Computed values

## Co2Ni4In2BC (I4/mmm)
PBEsol results
remark: without LO-TO splitting
highest Γ-point phonon frequency: 745 cm⁻¹

## rhombohedral MgO<sub>2</sub>Zn (R3m)
PBEsol results
volume: 11.9 Å³ per atom

## cubic Co<sub>2</sub>GaTa (Fm-3m)
HSE06 results
volume: 13.1 Å³ per atom
observed: volume 12.99 Å³/atom (diffraction)

## orthorhombic Cu<sub>2</sub>Ti (Cmcm)
HSE06 results
ΔE<sub>f</sub>: -0.06 eV/atom

## Cr4C5 (I4/m)
MACE-MPA-0 (machine-learned potential) results
volume: 8.6 Å³ per atom

## SrCdBiF (P4/nmm), -1% uniaxial strain along [110]
PBEsol results
remark: without LO-TO splitting
highest Γ-point phonon frequency: 222 cm⁻¹

## cubic Co<sub>2</sub>GaV (Fm-3m)
PBEsol results
net spin moment: 0.50 μ_B/atom
observed: saturation moment per atom 0.48 μB (L2_1 Heusler)

## monoclinic As<sub>4</sub>TaY<sub>4</sub>Zr<sub>3</sub> (C2/m)
PET-OMat-S (machine-learned potential) results
volume: 21.8 Å³ per atom

## monoclinic CoO<sub>4</sub>Rh (P2/m)
HSE06+D3(BJ) results
remark: doubtful
computed E<sub>gap</sub>: 0.80 eV

## orthorhombic AlCu (Pnma)
r2SCAN results
remark: doubtful
D(E) averaged from about 0.2 eV below to about 0.2 eV above E<sub>F</sub>: 0.267 states/eV per atom

## tetragonal CGaSc<sub>2</sub>Ti (P4/mmm)
BEEF-vdW results
D(E) averaged from about 0.2 eV below to about 0.2 eV above E<sub>F</sub>: 0.498 states/eV per atom

## GaAl4P5 (Imm2)
HSE06 results
computed lowest direct bandgap: 2.374 eV